Simulation summary

## TaMo (Cmmm)
DFT (r2SCAN) results
lowest optical phonon at the zone centre (negative if imaginary): 176.9 cm⁻¹

## RhNiAl2 (C2/m, #12)
DFT (PBEsol) results
volume: 13.0 Å³ per atom

## CrSBr (Pmmn, #59), ferromagnetic (010) planes stacked antiferromagnetically
LDA+U results
net moment: 0.00 μB per atom
experiment: CrSBr (orthorhombic layered van der Waals, Pmmn): saturation moment per atom 0.9167 μB (single crystal, in a saturating field, magnetization)

## Mn2ZrTiO6 (R3, #146), -0.75% isotropic strain within the (0001) plane
revPBE results
remark: doubtful: it includes the strain energy of another functional's geometry
energy relative to the unstrained cell: 11.72 meV/atom

## Cd2ZnS2Se (P3m1)
Stillinger-Weber (force field) results
volume: 23.8 Å³ per atom

## Na2Li2OS (R-3m, #166)
DFT (PBE) results
remark: doubtful; without LO-TO splitting
top optical phonon: 420 cm⁻¹

## ScAlBi2 (R3m, #160)
DFT (PBE) results
volume: 35.8 Å³ per atom

## Li2GeS3 (Cc, #9)
DFT (PBE) results
volume: 20.8 Å³ per atom